HSE06 gives Sb2(SO4)3 [P21/c] a computed band gap of 5.6 eV.

r2SCAN predicts that tetragonal ordered FeRh2In0.5Ga0.5 [P4/mmm, #123] has a computed band gap of 0.0 eV.

HSE06 gives trigonal BaBe2(PO4)2 [P-3m1, #164] a computed band gap of 6.8 eV.

HSE06 predicts that rhombohedral Rb3Pu3SbSe8 [R-3m, #166] has a computed band gap of 0.0 eV.

r2SCAN predicts that Ce2SeS [R-3m] has a computed band gap of 0.0 eV.

HSE06 predicts that monoclinic CuTa2(P2O7)3 [P21/c, #14] has a computed band gap of 4.2 eV.

HSE06 gives Ba2GaIrO6 [Fm-3m] a computed band gap of 1.1 eV.

r2SCAN predicts that La4NiRu2 [Fdd2] has a computed band gap of 0.0 eV.

HSE06 gives orthorhombic PtSbS [Pca21, #29] a computed band gap of 0.0 eV. Experimentally, PtSbS (P213) has a band gap of 0 eV (a metal, no gap).

HSE06 predicts that Cs3Y3ZrSe8 [R-3m] has a computed band gap of 2.2 eV.

HSE06 gives triclinic CoSb(PO4)2 [P-1, #2] a computed band gap of 3.0 eV.

r2SCAN gives monoclinic Na3TcO4 [P2/c, #13] a computed band gap of 0.1 eV.